| crystal | space group | case | functional | remark | result | experiment |
|---|---|---|---|---|---|---|
| rhombohedral In3BN4 | #166 | - | PET-OMat-S (machine-learned potential) | - | lowest optical phonon at the zone centre (negative if imaginary) -613.1 cm⁻¹ | - |
| rhombohedral ordered Ga0.5Al0.5N | #160 | uniaxial strain ∥ [1-100]: -0.5% | PBEsol | - | lattice constant a 3.130 Å; lattice constant c 15.39 Å; density 4.742 g/cm³; mean distance to the nearest neighbour 1.904 Å; shortest distance from N to its first shell of neighbours 1.889 Å; longest distance from N to its first shell of neighbours 1.958 Å | - |
| cubic ZnCsCl3 | #221 | - | PBEsol | - | lowest optical phonon at the zone centre (negative if imaginary) 38.88 cm⁻¹; mean electronic relative permittivity 4.001; long-wavelength refractive index (mean over directions) 2.000; birefringence (extraordinary less ordinary index) 0.000 | - |
| CsCl-type GaRh | - | - | PET-OMAD-S (machine-learned potential) | - | longitudinal speed of sound in a polycrystal 5.022 km/s; transverse speed of sound in a polycrystal 2.408 km/s; elastic Debye temperature 340.0 K | - |
| trigonal Mg2SrSb2 | #164 | - | PET-OMat-S+D3(BJ) (machine-learned potential) | - | volume 29.4 Å³ per atom | volume = 29.96 Å³/atom (diffraction) |
| cubic CdO | #225 | under an applied pressure of 8 GPa | PBEsol | - | lattice constant a 4.631 Å; density 8.586 g/cm³; mean distance to the nearest neighbour 2.316 Å; shortest distance from Cd to its first shell of neighbours 2.316 Å; longest distance from Cd to its first shell of neighbours 2.316 Å; change in volume -4.752 % | CdO (Fm-3m) at ambient pressure: a = 4.69 Å; CdO (cubic, Fm-3m) at ambient pressure: density = 8150 kg/m³ (298 K) |
| zinc-blende ZnTe | - | - | PBE | - | bulk modulus 43 GPa | bulk modulus = 52.8 GPa (zincblende, low-temperature limit) |
| Rb4IF3 | Pm-3m | - | WC | doubtful: it includes the strain energy of another functional's geometry | energy of mixing from RbI and RbF in the Fm-3m structure 255.6 meV/atom | - |
| ScAl3 | Pm-3m | on the lattice of ScPt3 | r²SCAN | - | density of states within about 0.2 eV of the Fermi level 0.263 states/eV per atom; mean Fermi velocity 8.812 10⁵ m/s; Drude plasma energy (mean over directions) 6.120 eV; resistivity times mean free path, ρλ (mean over directions) 12.63 10⁻¹⁶ Ω m² | - |
| cubic AlAs | - | - | LDA | - | volume 22.3 Å³ per atom | volume = 22.67 Å³/atom (diffraction) |
| rutile SnO2 | P42/mnm | -1% uniaxial strain along [001] | AM05 | - | volume 12.6 Å³ per atom | unstrained SnO2 (P42/mnm): volume = 11.92 Å³/atom (diffraction) |
| hexagonal Cu2AgSb | #187 | - | PBEsol | without LO-TO splitting | highest zone-center phonon frequency 257 cm⁻¹ | - |
| cubic VHf3N4 | #221 | - | PET-OMat-S (machine-learned potential) | not the ground state | bulk modulus 256 GPa | - |
| zinc-blende GaAs | #216 | - | PBEsol | - | volume 22.7 Å³ per atom | volume = 22.59 Å³/atom (diffraction) |
| D022 Al3Ti | - | uniaxial strain ∥ [001]: +0.8% | EAM (force field) | doubtful: it relaxed to a cell whose proportions differ from the given one's by over 8% | lowest optical phonon at the zone centre (negative if imaginary) 220.8 cm⁻¹ | - |
| Rb2PtC2 | P-3m1 | +3% biaxial strain in the (0001) plane, other dimensions held | PBEsol | - | mean distance to the nearest neighbour 2.194 Å; shortest distance from Pt to its first shell of neighbours 1.955 Å; longest distance from Pt to its first shell of neighbours 1.955 Å | - |